{"compound": "ordered CuAl₀.₅In₀.₅Se₂", "space_group": "I4̄", "method": "HSE12s", "calculated Eg [eV]": 1.69}
{"compound": "MgSnAs₂", "space_group": "Pna2₁", "method": "DD-r²SCANH", "calculated Eg [eV]": 1.55}
{"compound": "Ti₅Pt₃", "space_group": "Cmmm", "method": "HSE03", "volume [Å³/atom]": 15.7}
{"compound": "MgIrPtZn", "space_group": "F4̄3m", "method": "PBEsol", "volume [Å³/atom]": 14.1}
{"compound": "Zr₂MoC₂N", "space_group": "P3̄m1", "method": "HSE06", "calculated Eg [eV]": 0.00}
{"compound": "Ba₂HfTaO₆", "space_group": "Fm3̄m", "method": "rMS-RPBEl", "ΔEf [eV/atom]": -2.96}
{"compound": "YGaAl₂N₄", "space_group": "Pmm2", "method": "PET-OMat-S (machine-learned potential)", "Hill shear modulus [GPa]": 75.71, "Young's modulus (Voigt–Reuss–Hill average) [GPa]": 195.3, "Hill-averaged Poisson ratio": 0.290, "polycrystalline longitudinal elastic wave velocity vl [km s⁻¹]": 7.595, "polycrystalline shear wave velocity [km s⁻¹]": 4.132, "θD from elastic constants [K]": 590.1}
{"compound": "HgPbZn₃S₃Te₂", "space_group": "Cm", "method": "r²SCANh", "calculated Eg (direct) [eV]": 1.824}
{"compound": "BiSbTe2I2", "space_group": "Pm", "method": "HSE06+D3(BJ)", "volume [Å³/atom]": 34.7}
{"compound": "InGaZnO₄ (IGZO)", "space_group": "R3m", "system": "+2% equibiaxial strain in (0001)", "method": "PBEsol", "lowest Γ-point phonon frequency excluding acoustic modes (imaginary reported as negative) [cm^-1]": 89.16, "isotropic average of the lattice thermal conductivity tensor at room temperature [W/mK]": 16.10, "phonon thermal conductivity perpendicular to the c-axis at room temperature [W/mK]": 16.88, "c-axis lattice thermal conductivity at room temperature [W/mK]": 14.53, "average lattice thermal conductivity of the isotopically pure crystal at room temperature [W/mK]": 16.32}
{"compound": "Ag2CuZn", "space_group": "C2/m", "method": "r2SCAN", "lowest Γ-point phonon frequency excluding acoustic modes (imaginary reported as negative) [cm^-1]": 84.23}
{"compound": "Rb₂O (rubidium oxide)", "space_group": "P4₂/mnm", "method": "PBEsol", "mass per unit volume [g/cc]": 3.473, "average nearest-neighbor distance ⟨dNN⟩ [Å]": 2.760, "lattice parameter a [Å]": 6.425, "length of lattice vector c [Å]": 4.330, "avg. NN distance at the Rb site (3 neighbors) [Å]": 2.784, "experimental value": "Rb2O (cubic, Fm-3m): density = 4 g/cm³ (298 K)"}
{"compound": "LiBSe₂", "space_group": "I4̄2d", "method": "PBEsol", "θD from elastic constants [K]": 331.8}
{"compound": "ordered W₀.₅Mo₀.₅Ru₂Ir", "space_group": "Amm2", "method": "PET-OMAD-S (machine-learned potential)", "lowest Γ-point phonon frequency excluding acoustic modes (imaginary reported as negative) [cm^-1]": 99.11}
{"compound": "K2Pd3Te4", "space_group": "Fmmm", "method": "PET-OMAD-S (machine-learned potential)", "Hill shear modulus [GPa]": 7.47, "Young's modulus (Voigt–Reuss–Hill average) [GPa]": 20.00, "largest normal-mode wavenumber at the simulation cell's Brillouin-zone center [cm^-1]": 224.8, "Hill-averaged Poisson ratio": 0.339, "polycrystalline longitudinal elastic wave velocity vl [km s⁻¹]": 2.292, "polycrystalline shear wave velocity [km s⁻¹]": 1.131}
{"compound": "CrCu₅", "space_group": "Cmmm", "method": "PET-OMat-S (machine-learned potential)", "bulk modulus K [GPa]": 128}
{"compound": "chalcopyrite silver aluminum sulfide", "method": "HSE06", "ΔEf [eV/atom]": -0.89}
{"compound": "Bi2Ga2AlSb5", "space_group": "R3m", "method": "LDA", "volume [Å³/atom]": 32.8}
{"compound": "NbAu2", "space_group": "P6/mmm", "system": "at 4 GPa", "method": "r2SCAN", "volume [Å³/atom]": 16.9, "experimental value": "NbAu2 (P6/mmm) at ambient pressure: volume = 16.69 Å³/atom (diffraction)"}
{"compound": "AgNO3", "space_group": "R-3c", "system": "+3% shear strain between [0001] and [11-20]", "method": "mBEEF", "calculated Eg [eV]": 2.09}
{"compound": "BeZn₂CdSe₄", "space_group": "P4̄2m", "method": "MACE-MPA-0 (machine-learned potential)", "elastic stiffness c44 [GPa]": 34.56, "Hill-averaged Poisson ratio": 0.307, "polycrystalline longitudinal elastic wave velocity vl [km s⁻¹]": 4.260, "polycrystalline shear wave velocity [km s⁻¹]": 2.249, "θD from elastic constants [K]": 261.5}
{"compound": "Sc₂RuAl", "space_group": "Fm3̄m", "method": "r2SCAN", "mass per unit volume [g/cc]": 5.097, "average nearest-neighbor distance ⟨dNN⟩ [Å]": 2.846, "lattice parameter a [Å]": 6.573, "avg. NN distance at the Al site (8 neighbors) [Å]": 2.846}
{"compound": "CdZn₂S₃", "space_group": "P3m1", "system": "under 1.5 GPa pressure", "method": "PBEsol", "volume [Å³/atom]": 20.5}
{"compound": "Y₂VAsO₈", "space_group": "I4̄m2", "method": "r2SCAN", "mass per unit volume [g/cc]": 4.508, "average nearest-neighbor distance ⟨dNN⟩ [Å]": 1.803, "lattice parameter a [Å]": 7.101, "length of lattice vector c [Å]": 6.307, "average distance from V to its 4 nearest neighbors [Å]": 1.711}
{"compound": "MgCd₂Zn₃S₆", "space_group": "P3m1", "method": "r²SCAN+D3(BJ)-ATM", "calculated Eg (direct) [eV]": 1.976}
{"compound": "PdNiGe₂Si₂", "space_group": "R3̄m", "method": "OFR2", "remark": "doubtful: it includes the strain energy of another functional's geometry", "ΔEf [eV/atom]": -0.17}
{"compound": "ordered Cd₀.₇₅Hg₀.₂₅S₀.₇₅Te₀.₂₅", "space_group": "Pmm2", "method": "r2SCAN", "lowest Γ-point phonon frequency excluding acoustic modes (imaginary reported as negative) [cm^-1]": 15.97}
{"compound": "Cd5S2Se2Te", "space_group": "R3m", "method": "Stillinger-Weber (force field)", "remark": "without LO-TO splitting", "highest phonon wavenumber at q = 0 (without LO–TO splitting) [cm^-1]": 356}
{"compound": "Mn₂B (dimanganese boride)", "space_group": "I4/mcm", "system": "+2% equibiaxial strain in (100)", "method": "r2SCAN", "lowest Γ-point phonon frequency excluding acoustic modes (imaginary reported as negative) [cm^-1]": 202.6}
{"compound": "La₅YO₉", "space_group": "P3m1", "method": "r2SCAN", "ΔEf [eV/atom]": -3.69}
{"compound": "antiperovskite Co₃ZnC", "method": "HSE06", "calculated Eg [eV]": 0.00}
{"compound": "ordered SiS₀.₅Se₁.₅", "space_group": "C2", "method": "PBEsol", "lowest Γ-point phonon frequency excluding acoustic modes (imaginary reported as negative) [cm^-1]": 65.26, "average ε∞": 6.468, "isotropic average of the lattice thermal conductivity tensor at room temperature [W/mK]": 4.891, "average lattice thermal conductivity of the isotopically pure crystal at room temperature [W/mK]": 5.064, "polarization-averaged long-wavelength refractive index": 2.543}